DFT results

We ran DFT (PBEsol) on MgZnK2F6 (Fm-3m) and found that its bulk modulus is 76 GPa.
When YBrCl2 (P1) is calculated with HSE06+D3(BJ), the volume is 30.7 Å^3/atom.
We ran DFT (PBEsol) on Fe3Rh4Ge (P4/mmm) (under 8 GPa pressure) and found that its volume is 12.7 Å^3/atom.
We ran SevenNet-0 (machine-learned potential) on Rb2K3AuO2Te (Pmm2) and found that its shear modulus (VRH average) is 10.21 GPa, its Hill-averaged Young's modulus is 26.33 GPa, its Poisson's ratio (Voigt–Reuss–Hill average) is 0.290, its polycrystalline longitudinal elastic wave velocity vl is 3.052 km/s, its shear sound speed (polycrystalline) is 1.661 km/s and its elastic-constant Debye temperature TD is 173.5 K.
We ran r²SCAN-L on Mg3ZnO2S2 (C2) (remark: doubtful: it includes the strain energy of another functional's geometry) and found that its formation enthalpy is -1.89 eV atom⁻¹.
When FeCr2S4 (C2/m) (-2.4% biaxial strain in the (001) plane) is calculated with DFT (PBEsol), the computed energy band gap is 0.00 eV.
We ran TM on RhAsTe (P213) and found that its volume is 19.4 Å^3/atom.
We ran rVV10 on tetradymite (Bi2Te2S) and found that its volume is 32.8 Å^3/atom. When it is measured, the volume is 32.48 Å³/atom (diffraction).
When CoAsO4 (C2/m) is calculated with evGW0@PBEsol, the computed energy band gap is 2.88 eV.
We ran rVV10 on Hf3S5Se (Cm) and found that its frequency of the lowest Γ-point optical mode (negative values denote imaginary frequencies) is 49.90 1/cm.
When GeCl4 (C2/c) (at 3 GPa) is calculated with rVV10, the frequency of the lowest Γ-point optical mode (negative values denote imaginary frequencies) is 58.75 1/cm.
When Tl3TeBr (C2/m) is calculated with r²SCAN+SOC, the hole effective mass (harmonic mean over directions) is 0.851 m_0.
When ordered Ga0.5Al0.5Sb (Pmm2) is calculated with vdW-DF2, the hole effective mass (harmonic mean over directions) is 0.084 m_0.
We ran r²SCAN0 on LiLaNI (R3m) and found that its computed energy band gap is 4.05 eV.
When Zn2STe (P3m1) (+3% uniaxial strain along [11-20], other dimensions held) is calculated with GW (G₀W₀@HSE06), the computed energy band gap is 1.66 eV. Measurements on unstrained ZnS0.5Te0.5 (alloy) find a band gap of 2.36 eV.
When Hg4S2SeTe (I-42m) is calculated with PET-MAD-S 1.6 (machine-learned potential), the bulk modulus is 48 GPa.